{"formula": "Gd3Pd5RhIn3", "sg": "Imm2", "xc": "HSE06 hybrid DFT", "formation energy from the elements [eV per atom]": -0.90}
{"formula": "monoclinic TlAgK₂I₄", "sg": "P2/m, no. 10", "xc": "PET-OMat-S (machine-learned potential)", "remark": "without LO-TO splitting", "highest optical phonon frequency at Γ [cm⁻¹]": 136}
{"formula": "RbSrRhF6", "sg": "P312", "xc": "GGA-PBEsol", "formation energy from the elements [eV per atom]": -2.56}
{"formula": "tetragonal ordered TiSi₀.₇₅Ge₀.₂₅S", "sg": "I-42m, no. 121", "xc": "GGA-PBEsol", "remark": "without LO-TO splitting", "highest optical phonon frequency at Γ [cm⁻¹]": 473}
{"formula": "BeCu2Br2Cl2", "sg": "Fmm2", "xc": "BEEF-vdW", "mixing energy relative to BeCu₂Cl₄ and BeCu₂Br₄ in the I-42m structure [meV atom⁻¹]": 1.954}
{"formula": "orthorhombic AlYO₃", "sg": "Imma, no. 74", "xc": "AM05", "relative permittivity εr (electronic contribution, averaged over directions)": 4.263, "directionally averaged long-wavelength refractive index": 2.065, "measured": "AlYO3 (Pnma): refractive index = 1.95 (298 K, Ce-activated); AlYO3 (orthorhombic distorted perovskite (Pbnm), Pnma): electronic permittivity = 3.625 (single crystal, along b, 300 K, spectroscopic ellipsometry)"}
{"formula": "rhombohedral ScSbS₃", "sg": "R3c, no. 161", "xc": "PET-OMat-S (machine-learned potential)", "cell volume per atom [Å3/atom]": 24.2}
{"formula": "tetragonal WRuO₄", "sg": "I4₁md, no. 109", "xc": "GGA-PBEsol", "ΘD (elastic) [K]": 514.7}
{"formula": "monoclinic Cr₅Ti", "sg": "C2/m, no. 12", "case": "-0.8% biaxial strain parallel to (010)", "xc": "TASK", "computed bandgap energy [eV]": 0.00}
{"formula": "monoclinic InBi₂TeSe₃Cl", "sg": "Cm, no. 8", "xc": "PBEsol+D3", "formation energy from the elements [eV per atom]": -0.56}
{"formula": "tetragonal GaZn₂Ti₃", "sg": "P4/mmm, no. 123", "case": "+0.75% biaxial strain parallel to (001)", "xc": "HSE06 hybrid DFT", "cell volume per atom [Å3/atom]": 15.5}
{"formula": "rhombohedral Al₃PdZr₂", "sg": "R-3m, no. 166", "xc": "r2SCAN meta-GGA", "formation energy from the elements [eV per atom]": -0.75}
{"formula": "hexagonal MgCsI₃", "sg": "P6₃/mmc, no. 194", "xc": "DD-r2SCANH", "computed direct band gap [eV]": 5.435, "measured": "band gap = 4.8 eV (CsNiCl3 type, approximate value)"}
{"formula": "wolframite-type MoMgO₄", "xc": "WC", "average electron effective mass [mₑ]": 1.84}
{"formula": "orthorhombic ordered In₀.₇₅Al₀.₂₅As₀.₅Sb₀.₅", "sg": "Cmm2, no. 35", "case": "[010] axis strained uniaxially by +0.5%", "xc": "CAM-B3LYP", "computed direct band gap [eV]": 2.755}
{"formula": "rhombohedral IrCsSe₂", "sg": "R-3m, no. 166", "xc": "SevenNet-l3i5 (machine-learned potential)", "elastic tensor component C44 [GPa]": 20.44, "Poisson's ratio from the Hill-averaged bulk and shear moduli": 0.334, "polycrystalline longitudinal sound velocity [km s⁻¹]": 3.493, "polycrystalline transverse sound velocity [km s⁻¹]": 1.746, "ΘD (elastic) [K]": 195.9}
{"formula": "MoN", "sg": "P63/mmc", "xc": "LAK", "DOS within ~0.2 eV of EF [states/eV per atom]": 0.345}
{"formula": "tetragonal RhCuHf₂", "sg": "P4/mmm, no. 123", "xc": "HSE06 hybrid DFT", "computed bandgap energy [eV]": 0.00}
{"formula": "tetragonal CsCl₂", "sg": "I4/mmm, no. 139", "case": "[100] axis strained uniaxially by -0.5%", "xc": "HSE06 hybrid DFT", "computed direct band gap [eV]": 3.369}
{"formula": "trigonal Cd₂SrF₆", "sg": "P-31m, no. 162", "xc": "GW (G₀W₀@r2SCAN)", "computed bandgap energy [eV]": 7.50}
{"formula": "Mo2TaVC4", "sg": "R-3m", "xc": "HSE06 hybrid DFT", "formation energy from the elements [eV per atom]": -0.22}
{"formula": "rhombohedral In₃B₂NP₄", "sg": "R3m, no. 160", "xc": "GGA-PBEsol", "cell volume per atom [Å3/atom]": 17.4}
{"formula": "orthorhombic BiLi₂Cs", "sg": "Pmmn, no. 59", "xc": "r2SCAN meta-GGA", "average electron effective mass [mₑ]": 0.18}
{"formula": "MoPt2", "sg": "Immm", "xc": "PET-OMat-S (machine-learned potential)", "remark": "without LO-TO splitting", "highest optical phonon frequency at Γ [cm⁻¹]": 177}